Computed values

## scandium manganese sulfide Sc2MnS4 in I4_1/amd, tetragonal
DFT (r2SCAN) results
remark: not the ground state
largest local magnetic moment (spin contribution): 4.366 Bohr magnetons
measured: Sc2MnS4 (cubic spinel, Fd-3m): ordered moment 5.27 μB (single crystal, for Mn, 1.38 K, single-crystal neutron diffraction refinement)

## BaSrCrNbO6 in F-43m
rSCAN results
remark: not the ground state
largest local magnetic moment (spin contribution): 2.760 Bohr magnetons

## niobium vanadium oxide NbVO5 in Pmn2_1, orthorhombic, Mo_Nb center, 12.5% Mo doping
DFT (r2SCAN) results
remark: doubtful: differences from other cells or methods may come from unequal k-meshes, smearings or other settings
largest local magnetic moment (spin contribution): 0.639 Bohr magnetons

## barium strontium oxide Ba2SrO3 in Fddd, orthorhombic, N_O center (site 1 of 2), 1/12 substitution
PBEsol+SOC results
remark: doubtful: differences from other cells or methods may come from unequal k-meshes, smearings or other settings
largest local magnetic moment (spin contribution): 0.531 Bohr magnetons

## AmOCl in P4/nmm, tetragonal, (100) slab, 7.9 Å slab
DFT (r2SCAN) results
largest local magnetic moment (spin contribution): 6.027 Bohr magnetons

## wurtzite MgSe, C_Se center, 1/24 substitution
hybrid DFT (HSE06) results
remark: doubtful: differences from other cells or methods may come from unequal k-meshes, smearings or other settings
largest local magnetic moment (spin contribution): 0.713 Bohr magnetons

## NiTa2F12 in P-1
DFT (r2SCAN) results
largest local magnetic moment (spin contribution): 1.776 Bohr magnetons

## barium cobalt oxide BaCoO3 in Cmcm, orthorhombic, (100) slab, 8.5 Å slab
DFT-PBEsol results
remark: doubtful: the cells may be in different spin or electronic states, so their differences needn't come from the stated change
largest local magnetic moment (spin contribution): 1.643 Bohr magnetons

## titanium aluminum nitride Ti4AlN3 in P6_3/mmc, hexagonal, S_N center (site 2 of 2), 4.17% S doping
DFT (r2SCAN) results
largest local magnetic moment (spin contribution): 0.060 Bohr magnetons

## ruthenium cobalt nickel silicide Ru2Co2NiSi10, (110)-cut slab, thickness: approx. 9 Å, indexing: ordered cell, substitution: V for outermost Co
hybrid DFT (HSE06) results
largest local magnetic moment (spin contribution): 2.272 Bohr magnetons

## potassium iridium fluoride KIrF6 in R-3m, rhombohedral
r²SCAN+SOC results
largest local magnetic moment (spin contribution): 1.192 Bohr magnetons
maximum magnitude of the site-projected orbital moment: 0.094 Bohr magnetons

## Sr2MnTeO6 in I4/m, (100) surface, 11.2 Å film
HISS results
remark: not the ground state
largest local magnetic moment (spin contribution): 3.467 Bohr magnetons